Calculated properties

PBEsol+DMFT predicts that tetragonal TaFeLaBaO₆ (I4̄) has a maximum dynamically screened moment of a d shell in the paramagnetic state of 3.825 μB and a maximum equal-time d-shell moment of 3.852 μB.
r2SCAN gives PdAgCuO4 (Imma) (-1% biaxial strain in the (001) plane) an average volume per atom of 11.8 Å3/atom.
HSE03 predicts that Mn2PbAl (P4/mmm) (remark: doubtful: the cells may differ in a second way, such as a distortion that only some of them made, so their differences needn't come from the stated change) has a highest spin magnetic moment among all atomic sites of 3.997 μB.
GW (G₀W₀@PBE) gives hexagonal cadmium(II) telluride a calculated Eg^dir of 1.447 eV. When CdTe (P63mc) is measured, the band gap is 1.47 eV (film, UV-Vis absorption).
PBEsol gives tetragonal NiCoFe₁₄ (I4/mmm) (+2% (001) biaxial strain, out-of-plane dimension fixed) a total magnetic moment per atom of 2.30 μB per atom.
BLYP predicts that trigonal Sn₃SeTe₂ (P3̄m1) has a calculated E_gap of 0.33 eV.
HSE06+D3 predicts that C5H5FIN (P21/m) (at 3 GPa) has an effective mass of electrons of 1.24 m_0.
HSE06 gives Fr4K2ICl5 (P-3m1) (at 2 GPa) a calculated Eg^dir of 4.486 eV and a hole eff. mass (directional harmonic avg.) of 1.556 m_0.
PBEsol gives trigonal Mg₂NbZr₃C₂ (P3̄m1) (ordering with P3m1 symmetry, 0% of pairs unlike) a formation energy of -0.45 eV/atom.
evGW0@PBEsol predicts that tetragonal Bi₂La₂O₄I₃Br (I4mm) has a calculated E_gap of 3.09 eV.
r2SCAN gives orthorhombic CoFeCr₆B₄ (Amm2) an average DOS within approximately ±0.4 eV of the Fermi level of 0.708 states/eV per atom.
PET-OMat-S (machine-learned potential) predicts that Sc3Ir2Zn (P4/mmm) (on the lattice of Sc3Co2Zn) has a Hill shear modulus of 75.41 GPa, an E_VRH of 195.2 GPa, a stiffness matrix element C11 of 234.8 GPa, a stiffness matrix element C12 of 132.8 GPa, a stiffness matrix element C13 of 116.8 GPa and a stiffness matrix element C33 of 221.6 GPa.
MS1 predicts that monoclinic HgCd₃Te₄ (Pc) (remark: doubtful: it includes the strain energy of another functional's geometry) has a total energy with respect to the I4̄2m-ordered phase of -0.521 meV atom⁻¹.
PBEsol predicts that orthorhombic La₄PSbAs₂ (Cmmm) (-2.25% (001) biaxial strain, out-of-plane dimension fixed) has an average DOS within approximately ±0.2 eV of the Fermi level of 0.141 states/eV per atom, a strain energy Es of 16.07 meV atom⁻¹ and a mean in-plane stress (negative in compression) of -4.062 GPa.
HSE06 gives monoclinic In₂Ni₂Eu (C2/m) a formation energy of -0.30 eV/atom.
HSE06 predicts that InAl4BAs6 (Cm) has a calculated Eg^dir of 0.967 eV and a median optical excitation energy of 5.096 eV.